crystal & space group & case & method & remark & result & experiment \\
\hline
hcp Nb & P63/mmc & - & DFT (r2SCAN) & - & density of states within about 0.2 eV of the Fermi energy 1.321 states/eV per atom & - \\
Sn2Si3CGe4 & R3m & - & DFT (PBEsol) & - & density of states within about 0.2 eV of the Fermi energy 0.105 states/eV per atom & - \\
Nb4AsP3 & Cm & +0.8% equibiaxial strain in (100) & DFT (PBE) & doubtful & density of states within about 0.2 eV of the Fermi energy 0.157 states/eV per atom & - \\
LiPtSi & F-43m & - & DFT (LDA) & - & density of states within about 0.2 eV of the Fermi energy 0.430 states/eV per atom; mean carrier speed at the Fermi energy 8.499 10⁵ m/s & - \\
HgSbS2 & R-3m & same cell size and shape as AuSbS2 & DFT (PBE) & - & density of states within about 0.2 eV of the Fermi energy 0.436 states/eV per atom; mean carrier speed at the Fermi energy 6.940 10⁵ m/s & - \\
IrNi3Ge2Si2 & I4mm & under uniaxial strain of -3% in the [110] direction & DFT (PBEsol) & - & density of states within about 0.2 eV of the Fermi energy 0.223 states/eV per atom & - \\
Ti3HfN4 & Cmmm & - & DFT (PBE) & - & density of states within about 0.2 eV of the Fermi energy 0.418 states/eV per atom & - \\
SnZnHf4 & C2/m & +1.5% equibiaxial strain in (001) & revPBE & - & density of states within about 0.2 eV of the Fermi energy 0.449 states/eV per atom; strain energy 4.542 meV per atom; ⟨σ∥⟩ (tension positive) 2.447 GPa & - \\
NiPdPtFe & Pmmm & - & DFT (PBE) & - & density of states within about 0.2 eV of the Fermi energy 0.870 states/eV per atom; mean carrier speed at the Fermi energy 2.986 10⁵ m/s; spin polarization ratio near the Fermi energy -58.66 %; largest local magnetic moment (spin contribution) 3.185 μ_B & - \\
Ni & I4/mmm & - & DFT (PBEsol) & - & density of states within about 0.2 eV of the Fermi energy 1.436 states/eV per atom; mean carrier speed at the Fermi energy 3.127 10⁵ m/s; spin polarization ratio near the Fermi energy -65.63 %; largest local magnetic moment (spin contribution) 0.571 μ_B & Ni (Fm-3m): ordered moment 0.6 μB (for Ni, reduced to saturation at 0 K) \\
CoAg3 & Imm2 & same cell size and shape as Ru3Co & DFT (LDA) & - & density of states within about 0.2 eV of the Fermi energy 0.809 states/eV per atom; mean carrier speed at the Fermi energy 2.980 10⁵ m/s; spin polarization ratio near the Fermi energy -57.19 %; largest local magnetic moment (spin contribution) 1.241 μ_B & - \\
La3Si7 & Cmmm & - & DFT (PBE) & - & density of states within about 0.2 eV of the Fermi energy 0.507 states/eV per atom & - \\
WAg & Cmmm & - & DFT (PBE) & - & density of states within about 0.2 eV of the Fermi energy 0.703 states/eV per atom; mean carrier speed at the Fermi energy 5.366 10⁵ m/s & - \\
Sn2CuAu5 & Pmm2 & - & DFT (LDA) & - & density of states within about 0.2 eV of the Fermi energy 0.297 states/eV per atom & - \\
PbNbPCl & - & freestanding sheet & BLYP & doubtful & density of states within about 0.2 eV of the Fermi energy 0.339 states/eV per atom & - \\
CsCl-type AlIr & - & - & SCAN & doubtful & density of states within about 0.2 eV of the Fermi energy 0.181 states/eV per atom & - \\
InZr2S3 & P-3m1 & external pressure of 1 GPa & PBE+SOC & - & density of states within about 0.2 eV of the Fermi energy 0.470 states/eV per atom & - \\
SnMoTe4 & P-6m2 & - & LDA (VWN) & - & density of states within about 0.2 eV of the Fermi energy 0.397 states/eV per atom & - \\
AlTiBi2O6 & Fm-3m & external pressure of 3 GPa & DFT (PBE) & doubtful & density of states within about 0.2 eV of the Fermi energy 0.344 states/eV per atom & - \\
PtTi & Pm-3m & same cell size and shape as HfPt & PW91 & - & density of states within about 0.2 eV of the Fermi energy 1.687 states/eV per atom; mean carrier speed at the Fermi energy 3.312 10⁵ m/s; largest local magnetic moment (spin contribution) 0.000 μ_B & - \\
TiPtSi2 & Pmn21 & +1.5% biaxial strain in the (001) plane, other dimensions held & DFT (r2SCAN) & - & density of states within about 0.2 eV of the Fermi energy 0.412 states/eV per atom & - \\
L12 Pd3La & - & biaxially strained by -3% in the (001) plane, cell otherwise fixed & DFT (PBEsol) & doubtful & density of states within about 0.2 eV of the Fermi energy 0.230 states/eV per atom & - \\
Al2RuFeO6 & R3 & - & DFT (PBEsol) & doubtful & density of states within about 0.2 eV of the Fermi energy 0.745 states/eV per atom; spin polarization ratio near the Fermi energy -7.62 %; largest local magnetic moment (spin contribution) 3.419 μ_B & - \\
Ru2Cl3Br3 & Amm2 & - & vdW-DF-C09 & - & density of states within about 0.2 eV of the Fermi energy 0.699 states/eV per atom; isotropic shear modulus μ (Hill approximation) 12.87 GPa; modulus of elasticity (Hill average) 33.80 GPa & - \\